Computed values

According to PBEsol, BeZn3Hg2S5Se (#8) (remark: without LO-TO splitting) has a maximum zone-center phonon frequency (no LO-TO splitting) of 501 cm^-1.
According to PBEsol, AlB4N5 (R3m) (-1% biaxial strain in the (0001) plane) (remark: without LO-TO splitting) has a maximum zone-center phonon frequency (no LO-TO splitting) of 1252 cm^-1.
According to PET-MAD-S 1.6+D3(BJ) (machine-learned potential), ScInS2 (#166) (remark: without LO-TO splitting) has a maximum zone-center phonon frequency (no LO-TO splitting) of 312 cm^-1.
According to PBEsol, SnGe (#8) (remark: without LO-TO splitting) has a maximum zone-center phonon frequency (no LO-TO splitting) of 235 cm^-1.
At the PBEsol level, CaSn2Se3 (#71) (+1.5% shear deformation between [001] and [010]) (remark: without LO-TO splitting) shows a maximum zone-center phonon frequency (no LO-TO splitting) of 186 cm^-1.
According to r2SCAN, LaAuO2 (R-3m) (remark: without LO-TO splitting) has a maximum zone-center phonon frequency (no LO-TO splitting) of 638 cm^-1.
Measurements on Si0.5Ge0.5 (diamond-type random alloy, Fd-3m) find a highest zone-centre phonon of 490 cm⁻¹ (film, 300 K, Raman scattering). At the PBEsol level, 2H-SiGe (+1.2% shear deformation between [11-20] and [0001]) (remark: without LO-TO splitting) shows a maximum zone-center phonon frequency (no LO-TO splitting) of 404 cm^-1.
According to PBEsol, TiCu2Ge (#123) (remark: without LO-TO splitting) has a maximum zone-center phonon frequency (no LO-TO splitting) of 310 cm^-1.
At the PBEsol level, TaTi2Si3C6 (P3m1) (remark: without LO-TO splitting) shows a maximum zone-center phonon frequency (no LO-TO splitting) of 788 cm^-1.
At the r²SCAN+D3(BJ) level, NaTaOCl4 (#5) (remark: without LO-TO splitting) shows a maximum zone-center phonon frequency (no LO-TO splitting) of 537 cm^-1.
According to PBEsol, MgZn4Se3Te2 (R3m) (-2% biaxial strain in the (0001) plane) (remark: without LO-TO splitting) has a maximum zone-center phonon frequency (no LO-TO splitting) of 320 cm^-1.
Measurements on In2O3 (cubic bixbyite, Ia-3) find a highest zone-centre phonon of 636.2 cm⁻¹ (single crystal, 10 K, Raman spectroscopy). According to HSE06, diindium trioxide (#12) (remark: without LO-TO splitting) has a maximum zone-center phonon frequency (no LO-TO splitting) of 648 cm^-1.
According to PBEsol, ScPt2Zn (#139) (remark: without LO-TO splitting) has a maximum zone-center phonon frequency (no LO-TO splitting) of 272 cm^-1.
According to PBEsol, Ta3Rh5 (#38) (remark: without LO-TO splitting) has a maximum zone-center phonon frequency (no LO-TO splitting) of 235 cm^-1.
According to PBEsol, ZnGe2O5 (#15) (remark: without LO-TO splitting) has a maximum zone-center phonon frequency (no LO-TO splitting) of 855 cm^-1.
According to HSE06, YScC (#10) (remark: without LO-TO splitting) has a maximum zone-center phonon frequency (no LO-TO splitting) of 553 cm^-1.